{"compound": "Hf5TiS6 (hafnium titanium sulfide)", "space_group": "P-62m", "system": "+2% biaxial strain in the (0001) plane", "method": "r2SCAN+SOC", "electronic DOS in a window of about ±0.4 eV centered on the Fermi energy [states/eV per atom]": 0.134, "strain energy per atom [meV/atom]": 11.45, "average in-plane stress (σxx + σyy)/2 (tensile > 0) [GPa]": 5.351}
{"compound": "Ag7Sn", "space_group": "Fm-3m", "method": "HSE12s", "calculated band-gap energy [eV]": 0.00}
{"compound": "AlSr2O3H", "space_group": "I4mm", "system": "+1.5% biaxial strain in the (110) plane", "method": "r²SCAN", "ε⊥ (normal to the (110) plane) [%]": -0.434}
{"compound": "Hf2SnS6", "space_group": "P-3m1", "system": "at 1.5 GPa", "method": "PET-MAD-S 1.6+D3(BJ) (machine-learned potential)", "min. optical phonon freq. at Γ (imag. as negative) [cm^-1]": 23.06}
{"compound": "Ga2CaAs2O7", "space_group": "R32", "method": "HSE", "calculated band-gap energy [eV]": 5.33}
{"compound": "NaLiTe (sodium lithium telluride)", "space_group": "P42/mmc", "method": "PET-MAD-S 1.6 (machine-learned potential)", "compression modulus [GPa]": 24}
{"compound": "Ba3Au2Cd2As4 (barium gold cadmium arsenide)", "space_group": "P-3m1", "method": "GGA-PBEsol", "formation energy per atom [eV atom⁻¹]": -0.81}
{"compound": "chalcopyrite-type ZnGeP2", "system": "+3.6% biaxial strain in the (001) plane", "method": "r²SCAN", "atomic volume [Å3/atom]": 20.6, "measured": "unstrained ZnGeP2 (I-42d): volume = 20.05 Å³/atom (diffraction)"}